Q: What does DFT-PBEsol give for the (110) surface of antifluorite Mg2Sn (Fm-3m) (7.1 Å film)?
A: The mean distance to the nearest neighbour is 2.891 Å, the distance between the film's outermost nuclei is 5.190 Å and the shortest distance between two atoms is 2.855 Å.

Task: estimate the DFT-r2SCAN result for Ge4TeSe3 (R3m).
Answer: elastic constant C44 28.60 GPa, Poisson's ratio (Hill average) 0.245, longitudinal speed of sound in a polycrystal 3.336 km/s, transverse speed of sound in a polycrystal 1.940 km/s and elastic Debye temperature 218.9 K

Task: estimate the DFT-r2SCAN result for a neutral Cd vacancy (site 1 of 2) in MgCd2ZnS4 (P3m1) (32-atom cell).
Answer: mean outward shift of the defect site's first shell of neighbours -0.135 Å and largest shift of a host atom 0.188 Å

Q: What does PBE+D3(BJ) give for TiZrPTe2 (R3m)?
A: The density of states within about 0.2 eV of the Fermi level is 0.445 states/eV per atom.

Q: What does DFT-r2SCAN give for the (10-11) surface of Ag (R-3m) (12.3 Å film)?
A: The work function is 4.37 eV.
Experiment gives Ag (Fm-3m) a work function of 4.3 eV (bulk).

Task: estimate the SevenNet-l3i5 (machine-learned potential) result for Ti2CN (C2/m).
Answer: volume 9.9 Å³ per atom

Task: estimate the DFT-PBEsol result for the (10-10) surface of Au2CuSn3 (P-3m1) (7.4 Å film).
Answer: mean distance to the nearest neighbour 2.659 Å, distance between the film's outermost nuclei 5.937 Å and shortest distance between two atoms 2.586 Å

Task: estimate the PET-OMAD-S (machine-learned potential) result for an Ag dopant on a Bi site in C15 KBi2 (1 in 16).
Answer: substitution energy 0.53 eV

Task: estimate the PBE+D3(BJ) result for a 2D form of ordered W0.5Mo0.5SSe (Cm, No. 8) (1 layer).
Answer: calculated smallest direct gap 1.673 eV
In experiments on W0.5Mo0.5SSe (alloy, P63/mmc), the optical gap is 1.74 eV (nanostructure, UV-Vis absorbance).

Task: estimate the SCAN result for a (001)-oriented Cs3HF2 surface (Immm, No. 71) (19.2 Å film).
Answer: electron affinity 0.30 eV

Task: estimate the DFT-r2SCAN result for ordered Al0.375Ga0.625As (Cm, No. 8).
Answer: mean distance from Al to its 4 nearest neighbours 2.455 Å

Task: estimate the PBEsol+SOC result for ReRu (R-3m, No. 166).
Answer: calculated band gap 0.00 eV

Task: estimate the DFT-r2SCAN result for a neutral O vacancy defect (site 2 of 2) in ordered Sr0.5Ca0.5TiO3 (I-42m, No. 121) (40-atom cell, from the pure elements) (remark: doubtful: it includes the strain energy of another functional's geometry).
Answer: formation energy 5.90 eV

Task: estimate the DFT-PBE result for the (11-20) surface of InGaTe2 (R-3m) (8.4 Å film).
Answer: density of states within about 0.2 eV of the Fermi level 0.383 states/eV per atom

Q: What does DFT (LDA) give for the (11-20) surface of Si3Ge2Sn (P3m1) (8.0 Å film, hydrogen-capped)?
A: The ionization potential is 4.64 eV.

Q: What does PET-OMat-S+D3(BJ) (machine-learned potential) give for TeSe11 (C2, No. 5)?
A: The shear modulus (Hill average) is 14.72 GPa, the Young's modulus (Hill average) is 37.12 GPa, the highest zone-centre vibration of the computed cell is 220.8 cm⁻¹, the energy of mixing from Te and Se in the P3121 structure is -0.086 meV/atom, the Poisson's ratio (Hill average) is 0.261 and the longitudinal speed of sound in a polycrystal is 2.913 km/s.

Q: What does vdW-DF-cx give for a 2D form of gamma-indium monoselenide (R3m, No. 160) (3 layers)?
A: The ionization potential is 5.49 eV.

Q: What does DFT-PBEsol give for Zr2IrAuSn2 (R3m, No. 160)?
A: The lattice constant a is 4.509 Å and the lattice constant c is 22.02 Å.

Task: estimate the DFT (LDA) result for the (010) surface of InGaSb2 (Cm) (8.6 Å film).
Answer: density of states within about 0.2 eV of the Fermi level 0.337 states/eV per atom

Q: What does DFT (LDA) give for the (010) surface of FeNiSi2 (Pmn21) (15.9 Å film) (remark: doubtful: it includes the strain energy of another functional's geometry)?
A: The surface energy is 3.44 J/m².

Q: What does DFT-r2SCAN give for an Ag dopant on a Pt site in pyrite-type platinum dibismuthide (25% Ag)?
A: The density of states within about 0.4 eV of the Fermi level is 0.408 states/eV per atom.

Q: What does MACE-MPA-0+D3(BJ) (machine-learned potential) give for neutral interstitial S in ordered HfS1.5Se0.5 (P3m1, No. 156) (24-atom cell, from the pure elements)?
A: The formation energy is 1.20 eV.

Task: estimate the DFT-PBE result for a neutral O interstitial defect in Ti3MoAl8 (Imm2, No. 44) (24-atom cell).
Answer: density of states within about 0.4 eV of the Fermi level 0.568 states/eV per atom

Task: estimate the DFT-PBEsol result for a (0001)-oriented MnCo2 surface (P-3m1, No. 164) (17.6 Å film) (remark: doubtful).
Answer: density of states within about 0.2 eV of the Fermi level 1.566 states/eV per atom